Computed values

When Li₇Si₄Zn (#160) (near pair) is calculated with DFT-PBEsol (remark: doubtful), the energy change ΔE on forming the pair from isolated defects is -0.026 eV.
When a Sn-on-Sb substitution (Sn_Sb) in Cu2Sb-type Mn₂Sb (1 out of 8) is calculated with DFT-PBEsol (remark: not the ground state; doubtful: two programs disagree under PBEsol), the substitution energy E_sub is 0.3 eV.
We ran DFT-r2SCAN on dhcp Al (P63/mmc) and found that its volume is 16 Å³ per atom. In the lab, Al (Fm-3m) shows a volume of 16.60 Å³/atom (diffraction).
We ran DFT-PBEsol on AlAsGaIn₂Sb₃ (#38) and found that its ρ is 5.303 g/cm³, its average nearest-neighbor distance ⟨dNN⟩ is 2.599 Å, its a-axis lattice constant is 8.814 Å, its unit cell dimension b is 8.765 Å, its cell parameter along the c axis is 12.43 Å and its mean Sb–neighbor distance (4 nearest neighbors) is 2.735 Å.
When the (100) surface of θ-Al2O3 (C2/m) (11.5 Å film) is calculated with HSE06@PBE, the ionization potential is 8.3 eV.
When the (112̄0) surface of CaSSrTe (#160) (4.4 Å thick film) is calculated with PW91, the conduction band minimum below the vacuum level is 1.6 eV.
We ran DFT-PBE on an Ag-on-Cu substitution (Ag_Cu) in AlCuSe₄Si (#5) (1 out of 6) and found that its substitution energy E_sub is 0.3 eV.
When AgAuI₂ (#160) is calculated with PBE0@PBE, the calculated bandgap energy is 1.8 eV.
We ran DFT-r2SCAN on neutral interstitial Sn (Snᵢ) in SnTe₄Zr (#10) (24-atom cell, chemical potentials of the pure elements) (remark: doubtful: it includes the strain energy of another functional's geometry) and found that its energy of formation is 0.4 eV.
We ran DFT-PBE on F₄KY (#166) and found that its bulk modulus B0 is 49 GPa.
When the (110) surface of galena (PbS) (Fm-3m) (12.7 Å film) is calculated with DFT-HSE06, the ionization potential is 5.0 eV. Experimentally, PbS (Fm-3m) has an ionisation energy of 5 eV (photoemission threshold).
When a neutral vacancy on the Si sublattice (V_Si) (site 1 of 5) in Ge₃Si₅Sn₄ (#8) (supercell of 36 atoms) is calculated with DFT (LDA) (remark: doubtful), the total magnetic moment per cell is 0.000 Bohr magnetons.
When a neutral Sb interstitial in GaAl3Sb2As2 (Amm2) (32-atom cell, from the pure elements) is calculated with DFT-r2SCAN (remark: doubtful: it includes the strain energy of another functional's geometry), the energy of formation is 3.8 eV.
When the (010) surface of C₃Nb₂Ta (#71) (4.4 Å thick film) is calculated with WC (remark: doubtful), the mean density of states in a window of roughly ±0.2 eV centred on EF is 0.330 states/eV per atom.
We ran HSE06@PBE on a sheet of HfSSe (P3m1) (5 layers) and found that its calculated bandgap energy is 1.4 eV.
When a neutral vacancy on the Be sublattice (V_Be) (site 3 of 3) in Be₃MgO₄ (#8) (32-atom cell, chemical potentials of the pure elements) is calculated with PET-OMat-S (machine-learned potential), the energy of formation is 7.5 eV.
When monoclinic CoSb₂ (#14) is calculated with DFT-r2SCAN, the mean density of states in a window of roughly ±0.4 eV centred on EF is 0.201 states/eV per atom.
We ran MACE-MPA-0 (machine-learned potential) on C₇Si (#215) and found that its Hill-averaged shear modulus GH is 207.4 GPa, its E_VRH is 494.8 GPa, its enthalpy of mixing ΔH_mix with respect to pure Fd3̄m carbon and Fd3̄m silicon is 500.9 meV per atom, its νH is 0.193, its empirical-model Hv is 31.32 GPa and its isotropic aggregate VP is 12.64 km s⁻¹.
We ran DFT-PBE on AlAs₂Ga₂InP₂ (#6) and found that its maximum zone-centre vibrational frequency of the computational cell is 385.0 cm⁻¹ and its formation energy referenced to the Pm phases of Ga₃AlP₂As₂ and In₃AlP₂As₂ is 20.75 meV per atom.
When the (001) surface of NaHg (Cmcm) (10.7 Å film) is calculated with PBEsol+D3(BJ) (remark: doubtful: it includes the strain energy of another functional's geometry), the specific surface energy is 0.7 J m-2.
When a Br-on-S substitution (Br_S) (site 3 of 4) in S₂SeSn₂Te (#156) (1 out of 12) is calculated with PBE+D3(BJ), the mean density of states in a window of roughly ±0.4 eV centred on EF is 0.269 states/eV per atom.
We ran DFT-PBE on the (110) surface of β-tin Si (#141) (6.8 Å thick film) and found that its specific surface energy is 1.1 J m-2. As measured, Si (Fd-3m) has a surface energy of 1.81 J/m² (single crystal, (110) face, double cantilever beam).
When Hf₂O₈TiZr (#111) is calculated with DFT-PBE, the calculated widest band gap in the vicinity of the Fermi level is 3.350 eV and the calculated E_gap (HOMO-LUMO) is 3.350 eV.
When the (010) surface of marcasite-type NiSb₂ (12.6 Å thick film) is calculated with DFT (LDA), the specific surface energy is 1.1 J m-2.
When Ge on a lattice site (Ge_P) in a sheet of P (1 out of 32) is calculated with DFT-r2SCAN, the total magnetic moment per cell is 1 Bohr magnetons and the largest on-site spin moment is 0.232 Bohr magnetons.
When Ba₂Nb₂O₁₂SrZr₂ (#166) is calculated with DFT (LDA), the me* is 0.56 m_0.
We ran optB88-vdW on the (100) surface of collapsed tetragonal As₂CaFe₂ (3.9 Å thick film) (remark: doubtful: it includes the strain energy of another functional's geometry) and found that its specific surface energy is 1.4 J m-2.
When Pb₄S₅Sn (#71) is calculated with DFT (LDA), the ΔEf is -0.6 eV/atom.
We ran SCAN on Al₆Ga₄InN₁₂Sc (#1) (remark: doubtful: it includes the strain energy of another functional's geometry) and found that its ΔEf is -1.1 eV/atom.
When a Sn-on-Sb substitution (Sn_Sb) (site 2 of 2) in a sheet of Bi₂SSb₂SeTe₄ (1 out of 4) is calculated with MACE-MPA-0 (machine-learned potential), the substitution energy E_sub is -0.2 eV.
We ran DFT-r2SCAN on Ge₄SSeTe₂ (#6) (remark: doubtful: the gap is so narrow that the bands may be inverted) and found that its directionally averaged hole effective mass (harmonic mean) is 0.197 m_0.
We ran DFT-PBEsol on a neutral vacancy on the Zn sublattice (V_Zn) (site 1 of 2) in CdTe₂Zn (#1) (32-atom cell, chemical potentials of the pure elements) and found that its energy of formation is 2.3 eV.